DFT results

Task: estimate the Stillinger-Weber (force field) result for Cd5Zn3Te8 in Cm, #8 (remark: without LO-TO splitting).
Answer: highest optical phonon frequency at Γ 261 1/cm

Task: estimate the DFT-PBEsol result for Ac2ZnSn in Fm-3m (+1% biaxial strain in the (001) plane, other dimensions held) (remark: without LO-TO splitting).
Answer: highest optical phonon frequency at Γ 110 1/cm

Task: estimate the DFT-PBE result for beta-sodium disulfide (remark: without LO-TO splitting).
Answer: highest optical phonon frequency at Γ 433 1/cm
In experiments on it, the highest zone-centre phonon is 450 cm⁻¹ (powder, Raman).

Task: estimate the MACE-MPA-0 (machine-learned potential) result for In4Sb3P in P-43m, #215 (remark: without LO-TO splitting).
Answer: highest optical phonon frequency at Γ 271 1/cm

Q: What does PET-OMat-S (machine-learned potential) give for Zr8C3N5 in C2/m, #12 (54% unlike-species pairs, C2/m ordering) (remark: without LO-TO splitting)?
A: The highest optical phonon frequency at Γ is 598 1/cm.

Task: estimate the MACE-MPA-0 (machine-learned potential) result for ZrNbN2 in P-6m2, #187 (remark: without LO-TO splitting).
Answer: highest optical phonon frequency at Γ 620 1/cm

Q: What does DFT-PBE give for barium tellurate (BaTeO4) in F-43m, #216 (remark: without LO-TO splitting)?
A: The highest optical phonon frequency at Γ is 746 1/cm.

Task: estimate the PET-OMAD-S (machine-learned potential) result for WTaAl6 in C2/m, #12 (remark: without LO-TO splitting).
Answer: highest optical phonon frequency at Γ 360 1/cm

Q: What does DFT-r2SCAN give for In2Al3P2As3 in R3m (at 2 GPa) (remark: without LO-TO splitting)?
A: The highest optical phonon frequency at Γ is 446 1/cm.

Task: estimate the DFT-PBE result for In2GaAlAs4 in Pmm2, #25 (at the lattice parameters of In2GaAlSb4) (remark: without LO-TO splitting).
Answer: highest optical phonon frequency at Γ 247 1/cm

Task: estimate the MACE-MPA-0 (machine-learned potential) result for NiPdSi2 in P2_1/m, #11 (remark: without LO-TO splitting).
Answer: highest optical phonon frequency at Γ 352 1/cm

Task: estimate the DFT-PBE result for CdZnS2 in P3m1, #156 (remark: without LO-TO splitting).
Answer: highest optical phonon frequency at Γ 309 1/cm

Q: What does DFT-PBE give for PbHgSeTe in P3m1, #156 (remark: without LO-TO splitting)?
A: The highest optical phonon frequency at Γ is 138 1/cm.

Task: estimate the DFT-PBEsol result for Pt5Ge2Si3 in P4/mmm, #123 (remark: without LO-TO splitting).
Answer: highest optical phonon frequency at Γ 323 1/cm

Q: What does DFT (LDA) give for Mg3SeTe2 in Imm2, #44 (remark: doubtful; without LO-TO splitting)?
A: The highest optical phonon frequency at Γ is 293 1/cm.

Task: estimate the DFT-PBE result for YSc2N3 in P-3m1, #164 (-0.8% [1-100] uniaxial strain) (remark: without LO-TO splitting).
Answer: highest optical phonon frequency at Γ 602 1/cm

Q: What does DFT-PBE give for titanium aluminide (TiAl) in P-6m2, #187 (under biaxial strain of +1.6% in the (11-20) plane) (remark: without LO-TO splitting)?
A: The highest optical phonon frequency at Γ is 319 1/cm.

Task: estimate the PET-MAD-S 1.6 (machine-learned potential) result for SiGe in P-3m1, #164 (at the lattice parameters of SiSn) (remark: without LO-TO splitting).
Answer: highest optical phonon frequency at Γ 385 1/cm
Experimentally, Si0.5Ge0.5 (diamond-type random alloy, Fd-3m) has a highest zone-centre phonon of 490 cm⁻¹ (film, 300 K, Raman scattering).

Task: estimate the DFT-PBEsol result for lithium thioindate (LiInS2) in P3m1, #156 (remark: without LO-TO splitting).
Answer: highest optical phonon frequency at Γ 420 1/cm
In the lab, LiInS2 (Pna21) shows a highest zone-centre phonon of 400 cm⁻¹ (at room temperature, by infrared reflectivity, on a single crystal).

Task: estimate the MACE-MPA-0 (machine-learned potential) result for FeIrNi2 in Fm-3m, #225 (remark: without LO-TO splitting).
Answer: highest optical phonon frequency at Γ 191 1/cm

Task: estimate the PET-MAD-S 1.6 (machine-learned potential) result for Hf3WSi2 in C2 (remark: without LO-TO splitting).
Answer: highest optical phonon frequency at Γ 405 1/cm

Q: What does PET-OMat-S (machine-learned potential) give for Cs2LiGaCl6 in P4/mmm, #123 (remark: without LO-TO splitting)?
A: The highest optical phonon frequency at Γ is 372 1/cm.

Task: estimate the DFT-PBE result for BeO in F-43m (remark: without LO-TO splitting).
Answer: highest optical phonon frequency at Γ 693 1/cm
As measured, BeO (bromellite, P63mc) has a highest zone-centre phonon of 1097 cm⁻¹ (Raman).

Q: What does DFT-r2SCAN give for GaBSb2 in R3m, #160 (remark: without LO-TO splitting)?
A: The highest optical phonon frequency at Γ is 555 1/cm.